D022 TaAl3 (space group I4/mmm) by EAM (force field) => volume 16.8 Å³ per atom [experiment: volume = 15.75 Å³/atom (293 K, diffraction)]
Ga2TaNbN4 (space group P-6m2) by PET-OMat-S (machine-learned potential) => elastic constant C44 136.5 GPa
tetragonal Ti$_{2}$SrCaO$_{6}$ (space group P4/mmm, no. 123) by DFT (PBE) => density 4.435 g/cm³, mean distance to the nearest neighbour 2.109 Å, lattice constant a 3.911 Å, lattice constant c 7.819 Å, mean distance from the Sr site to its 12 nearest neighbours 2.786 Å
wurtzite InAs (space group P6$_{3}$mc, no. 186), ε$_{biax}$ = -0.5% in the (0001) plane by DFT (PBEsol) => lowest optical phonon at the zone centre (negative if imaginary) 37.58 cm⁻¹
tetragonal ZrSi$_{3}$O$_{8}$ (space group P$\bar{4}$m2, no. 115), pressure: 6 GPa by DFT (PBE) => lattice constant a 5.390 Å, lattice constant c 7.967 Å, density 2.178 g/cm³, mean distance to the nearest neighbour 1.626 Å, mean distance from the Zr site to its 4 nearest neighbours 1.909 Å
trigonal Ga$_{3}$InTe$_{2}$Se$_{2}$ (space group P3m1, no. 156), under biaxial strain of -2.4% in the (0001) plane, other dimensions fixed by PBE+D3(BJ) => lowest optical phonon at the zone centre (negative if imaginary) 20.43 cm⁻¹
hexagonal VTa$_{5}$N$_{6}$ (space group P$\bar{6}$, no. 174), uniaxial [1$\bar{1}$00] strain of +1% by DFT (PBEsol) => density of states within about 0.4 eV of the Fermi level 0.182 states/eV per atom, energy relative to the unstrained cell 1.390 meV/atom, uniaxial stress, positive in tension 4.246 GPa
Pb2Fe3O5 (space group P2/m) by PBE+U => volume 15.0 Å³ per atom
tetragonal TiSi$_{3}$C$_{4}$ (space group P$\bar{4}$m2, no. 115), uniaxial [001] strain of +2.4% by DFT (PBEsol) => energy relative to the unstrained cell 5.236 meV/atom, uniaxial stress, positive in tension 6.616 GPa
FeCo6 (space group R-3m), +1.5% biaxial strain in the (0001) plane by PET-OMat-S (machine-learned potential) => volume 11.2 Å³ per atom
Ca3Cu2FeO6 (space group P4/mmm), +1% biaxial strain in the (001) plane by DFT (PBEsol) => volume 11.8 Å³ per atom
trigonal SbVS$_{4}$ (space group P3m1, no. 156) by r2SCAN meta-GGA => net magnetic moment 0.18 μB per atom
trigonal ordered Mg$_{0.5}$Zn$_{0.5}$O (space group P3m1, no. 156), ε$_{biax}$ = +1.2% in the (0001) plane by MACE-MPA-0+D3(BJ) (machine-learned potential) => energy relative to the unstrained cell 2.136 meV/atom, mean in-plane stress, positive in tension 2.315 GPa
tetragonal Cu$_{3}$Ni$_{2}$ (space group I4/mmm, no. 139), uniaxial [110] strain of +2% by PET-OMAD-S (machine-learned potential) => energy relative to the unstrained cell 1.258 meV/atom, uniaxial stress, positive in tension 1.925 GPa
trigonal GeSi$_{5}$ (space group P3m1, no. 156) by PET-MAD-S 1.6 (machine-learned potential) => bulk modulus 84 GPa
c-BP by DFT (PBEsol) => formation energy -0.44 eV per atom [experiment: formation enthalpy = -29 kcal/mol (cubic, 295 K, from violet phosphorus)]
orthorhombic ordered Sn$_{0.125}$Ge$_{0.875}$ (space group Amm2, no. 38) by optB88-vdW => density of states within about 0.2 eV of the Fermi level 0.059 states/eV per atom
CrAsO4 (space group Cmcm) by PET-OMat-S+D3(BJ) (machine-learned potential) (remark: not the ground state) => shear modulus (Hill average) 64.54 GPa, Young's modulus (Hill average) 161.0 GPa, Poisson's ratio (Hill average) 0.247, longitudinal speed of sound in a polycrystal 6.458 km/s, transverse speed of sound in a polycrystal 3.742 km/s, elastic Debye temperature 548.4 K
monoclinic CdZnSSe (space group Pm, no. 6) by r2SCAN meta-GGA => shortest distance from Cd to its first shell of neighbours 2.533 Å, longest distance from Cd to its first shell of neighbours 2.637 Å
Ge3Si (space group P-3m1), +2% biaxial strain in the (11-20) plane, other dimensions held by PET-OMAD-S (machine-learned potential) (remark: without LO-TO splitting) => highest zone-center phonon frequency 372 cm⁻¹
ZrHfSe$_{2}$Te$_{2}$, 2D slab, ε = +2% along the shortest lattice translation, zero transverse strain by DFT (PBE) => density of states within about 0.2 eV of the Fermi level 0.139 states/eV per atom, energy relative to the unstrained cell 2.270 meV/atom, uniaxial stress, positive in tension 0.818 N/m
monoclinic FeCo (space group C2/m, no. 12), under uniaxial strain of +4.5% in the [010] direction, other dimensions fixed by SevenNet-0 (machine-learned potential) => energy relative to the unstrained cell 21.58 meV/atom, uniaxial stress, positive in tension 13.17 GPa
rhombohedral Al$_{4}$NiCoRu$_{2}$ (space group R$\bar{3}$m, no. 166), uniaxial [0001] strain of +2.4% by PET-OMat-S (machine-learned potential) => volume 12.8 Å³ per atom
monoclinic V$_{3}$Ti$_{4}$N$_{7}$ (space group C2/m, no. 12), uniaxial [100] strain of +2% by r2SCAN meta-GGA => volume 9.3 Å³ per atom
orthorhombic CO$_{2}$ (space group C222$_{1}$, no. 20) by DFT (PBEsol) => volume 7.9 Å³ per atom [experiment: CO2 (Pa-3): volume = 14.82 Å³/atom (150 K, diffraction)]
tetragonal SnMg$_{2}$SiN$_{4}$ (space group I$\bar{4}$, no. 82), uniaxial [001] strain of +1.6% by DFT (PBE) => computed band gap 2.00 eV
YCu2Er (space group Fm-3m) by r2SCAN meta-GGA => elastic constant C12 50.58 GPa, elastic constant C44 38.90 GPa, largest spin moment on one atom 2.869 μB, Poisson's ratio (Hill average) 0.284, longitudinal speed of sound in a polycrystal 3.985 km/s, transverse speed of sound in a polycrystal 2.189 km/s
α-Ga$_{2}$O$_{3}$ by GFN1-xTB (tight binding) => shear modulus (Hill average) 24.72 GPa, Young's modulus (Hill average) 69.97 GPa, energy relative to the C2/m structure 115.8 meV/atom [experiment: Ga2O3 (C2/m): shear modulus = 79.9 GPa (single crystal, resonant ultrasound spectroscopy); Ga2O3 (R-3c): Young's modulus = 283.4 GPa (film, (0001) face, nanoindentation)]
monoclinic ordered In$_{0.75}$Ga$_{0.25}$N (space group Pm, no. 6), ε$_{biax}$ = -0.75% in the (001) plane by GFN1-xTB (tight binding) => volume 16.0 Å³ per atom
monoclinic NbTa$_{2}$PN$_{2}$ (space group Pm, no. 6) by SevenNet-l3i5 (machine-learned potential) => volume 13.4 Å³ per atom
tetragonal Mo$_{4}$YN$_{5}$ (space group P4/mmm, no. 123) by DFT (PBEsol) => density of states within about 0.2 eV of the Fermi level 0.718 states/eV per atom
MnFe4 (space group R-3m) by DFT (PBE) (remark: doubtful) => density of states within about 0.2 eV of the Fermi level 1.699 states/eV per atom